First-principles data

compound  space group  case  functional  remark  cell volume per atom [Å³/atom]  measured
GeSn6C  R3m, No. 160  -  MACE-MPA-0 (machine-learned potential)  -  29.5  -
ordered SrZr0.5Ti0.5N2  P4mm, No. 99  -  PET-MAD-S 1.6 (machine-learned potential)  -  15.8  -
HfSc5N5  C2/m, No. 12  -  DFT-PBEsol  -  12.3  -
cubic TiPbO3  Pm-3m, No. 221  -  r2SCAN+rVV10  -  12.1  TiPbO3 (P4mm): volume = 12.68 Å³/atom (298 K, diffraction)
Co2GdGe2  I4/mmm, No. 139  -  PET-OMat-S (machine-learned potential)  not the ground state  16.2  -
YFeIn  C2/m  -  DFT-PBEsol  -  20.4  -
Cu2SiS2Se  Imm2  -  DFT-PBEsol  -  18.2  -
La4Ag2PbGa  R-3m  +3.6% uniaxial strain along [11-20]  DFT-PBEsol  -  27.6  -
TaS2  R-3m, No. 166  pressure: 1 GPa  r2SCAN+D3(BJ)  -  19.1  TaS2 (Fmm2) at ambient pressure: volume = 35.06 Å³/atom (diffraction)
Al2CaSrO5  Cm, No. 8  -  rigid-ion Morse (force field)  -  11.9  -
ordered Ti0.25Zr0.75S0.25Se1.75  P3m1, No. 156  (0001)-plane biaxial strain: +3.6%  HSE06+D3  -  26.1  -
Al6CuCoPt4  I4/mmm, No. 139  (001)-plane biaxial strain: +1%  DFT-PBEsol  -  13.7  -